Calculated properties

| formula | symmetry | system | functional | remark | result | experimental value |
|---|---|---|---|---|---|---|
| InGaS3 | Cmc21 | at 300 K | r²SCAN+rVV10 | - | frequency below which heat is carried in 100 nm grains (50%) 50 cm-1; frequency below which heat is carried in 100 nm grains (90%) 122 cm-1 | - |
| monoclinic GaTe | - | hole transport | r²SCAN + SOC | - | Seebeck coefficient at 900 K (doping 1e+18 per cm³) 609 μV/K; Seebeck coefficient at 900 K (doping 1e+19 per cm³) 414 μV/K; Seebeck coefficient at 900 K (doping 1e+20 per cm³) 220 μV/K; Seebeck coefficient at 900 K (doping 1e+21 per cm³) 70 μV/K | - |
| Y3SbO7 | Cmcm, No. 63 | - | DFT (r2SCAN) | - | electronic permittivity 3.92; ionic permittivity 20.6; refractive index 1.98; birefringence 0.007; reflectance below the gap 0.108; electronic polarisability 17.1 Å³ per formula unit | - |
| RbMnSb | P4/nmm | at 300 K | r²SCAN+rVV10 | - | median free path (heat carriers) 27 nm; median speed (heat carriers) 1.6 km/s; median lifetime (heat carriers) 16 ps | - |
| Sr3Te2S | P-3m1, No. 164 | - | r²SCAN and r²SCAN+rVV10 | - | highest polar longitudinal frequency 241 cm-1 | - |
| HgCdSe2 | Pmn2_1, No. 31 | - | r²SCAN + SOC | The undoped crystal's own electrons and holes change the coefficient by 10 μV/K or more up to 10¹⁸ per cm³ at 300 K, up to 10¹⁹ at 600 K and up to 10²⁰ at 900 K, and the second set's often at heavier doping and lower temperature too. Those values, of which some even have their sign reversed, hang on the gap, and on giving electrons and holes the same relaxation time. r2SCAN usually makes a gap too narrow. HSE06 gives these bands a gap of 0.56 eV | undoped Seebeck coefficient (c, 300 K) -188 μV/K; undoped Seebeck coefficient (c, 600 K) -128 μV/K; undoped Seebeck coefficient (c, 900 K) -109 μV/K | - |
| CsSmCdSe3 | Cmcm, No. 63 | at a temperature of 300 K | r²SCAN+rVV10 | - | median speed (heat carriers along the best direction) 1.2 km/s; median lifetime (heat carriers along the best direction) 8.9 ps | - |
| post-perovskite CaIrO3 | - | - | DFT (r2SCAN) | - | volume 11 Å³/atom | volume = 11.34 Å³/atom (diffraction) |